MgCd5S6 (Cm), ε_biax = -1.2% in the (010) plane
functional: PET-MAD-S 1.6+D3(BJ) (machine-learned potential)
E(ε) − E(0): 1.817 meV/atom
half-trace of the in-plane stress tensor (compression negative): -0.975 GPa

Sb2O5 (Fdd2)
functional: DFT-PBEsol
average volume per atom: 14.4 Å^3/atom
experiment: Sb2O5 (C2/c): volume 11.37 Å³/atom (diffraction)

ZrOsSi (P-62m), on the lattice of ZrOsGe
functional: hybrid DFT (HSE06)
computed band gap: 0.00 eV
experiment: unstrained ZrOsSi (Pnma): band gap 0 eV (a metal, no gap)

Ruddlesden-Popper Sr2TiO4 (I4/mmm)
functional: rigid-ion Morse (force field)
lowest optical phonon frequency at Γ (imaginary shown as negative): 108.3 cm^-1